Computed values

At the DFT-LDA level, PbGaSnH in P3m1 shows a mean carrier speed at the Fermi energy of 6.005 10⁵ m/s.
According to r2SCAN meta-GGA, MoNbRu2 in P4/mmm has a D(E) averaged from about 0.2 eV below to about 0.2 eV above EF of 1.094 states/eV per atom and a mean carrier speed at the Fermi energy of 5.290 10⁵ m/s.
According to DFT (PBE), AlCl3 in Pm-3m has a volume of 25.8 A^3/atom. In experiments on AlCl3 (C2/m), the volume is 22.09 Å³/atom (diffraction).
According to DFT (PBEsol), Y2GeSiO7 in Cm (remark: doubtful) has an a-axis lattice constant of 6.912 Å and a β (conventional cell) of 101.9 degrees.
According to r2SCAN meta-GGA, Cu2Cd2N in P4/mmm (external pressure of 3 GPa) has a (V − V0)/V0 of -4.145 %.
At the PET-OMat-S (machine-learned potential) level, K2AgCoF6 in Fm-3m (+0.5% (001) biaxial strain) shows a volume of 15.5 A^3/atom.
According to rVV10, YPbNI2 in P-6m2 has a volume of 30.0 A^3/atom.
According to DFT (PBE), Hf2ZrSiO8 in Cm (external pressure of 2.5 GPa) has a distance from Si to its farthest first-shell neighbor of 1.848 Å and a (V − V0)/V0 of -4.632 %.
At the DFT (PBE) level, InBGe in P6_3/mmc shows an E_f of 0.43 eV/atom.
At the r²SCAN+D3(BJ) level, TiSn3Se8 in C2/m (+2% (100) biaxial strain) shows a volume of 25.7 A^3/atom.
According to RPBE, bcc Ta (+1.5% (001) biaxial strain, out-of-plane dimension fixed) (remark: doubtful) has an energy difference ΔE with respect to the unstrained lattice of 10.95 meV/atom.
At the HSE06@PBE level, alpha-Zn3P2 in P4_2/nmc (uniaxial [110] strain of -3%) shows a calculated band gap Eg of 0.90 eV. In experiments on unstrained Zn3P2 (tetragonal, P42/nmc), the band gap is 1.5 eV (direct).